| compound | space group | functional | energy of formation [eV per atom] | experiment |
|---|---|---|---|---|
| SrSi₂ | No. 65 | r²SCAN | -0.36 | SrSi2 (I41/amd): formation enthalpy = -120.9 kJ/mol (298 K, Knudsen effusion mass spectrometry and weight loss) |